| Formula | Space group | Method | Result | lab value |
|---|---|---|---|---|
| InAl2N3 | Cc | r2SCAN meta-GGA | electron DOS mass m_de 0.25 m_0; effective density of states for electrons at T = 300 K 3.2e+18 cm⁻³; energy of the next conduction band above the lowest one 2.73 eV; effective hole mass 1.7 m_0; m_dh* 3.7 m_0; hole effective density of states (Nv) at 300 K 1.8e+20 cm⁻³ | - |
| TiTaSe4 | P2/m | r2SCAN+rVV10 | wavelength of the dip in reflectivity 460 nm; reflectivity at the bottom of the spectral dip 21 % | - |
| Pa2UO7 | R-3m | r2SCAN meta-GGA | closest Pa–O contact distance 2.09 Å; closest U–O contact distance 2.31 Å | - |
| Au3Sn2Ge2 | C2/m | r2SCAN meta-GGA | calculated E_gap with SO coupling 0.00 eV | - |
| dibarium magnesium disilicate | P-421m | r2SCAN meta-GGA | incompressibility 90 GPa | Ba2MgSi2O7 (C2/c): bulk modulus 85 GPa (high-pressure synchrotron X-ray diffraction) |
| YMg9Cu3 | C2/m | r2SCAN meta-GGA | Y 4d electron count per atom (filled states) 2.8; yttrium 4d band centre (filled states only, Fermi level at zero) -1.26 eV; Cu 3d electron count per atom (filled states) 9.8; copper 3d band centre (filled states only, Fermi level at zero) -3.04 eV | - |
| CaAuSi | Pnma | r2SCAN meta-GGA | DOS at the Fermi level (SOC included) 0.39 per eV per atom | - |
| La2PtAu | Pmc21 | r2SCAN meta-GGA | Fermi-level density of states 0.81 per eV per atom | - |
| Zr2TcIr | Fm-3m | r2SCAN meta-GGA | atomic volume 18 Å^3/atom | - |
| monoclinic cobalt metagermanate | - | r2SCAN+U | atomic volume 11 Å^3/atom | volume 11.11 Å³/atom (diffraction) |
| AgAsS2O8 | R-3 | r2SCAN meta-GGA | elastic constant C15 0.6 GPa | - |
| YNi4Cd | F-43m | r2SCAN meta-GGA | average QTAIM atomic volume of Y 13.5 Å^3; average QTAIM atomic volume of Ni 13.5 Å^3; average QTAIM atomic volume of Cd 17.1 Å^3 | - |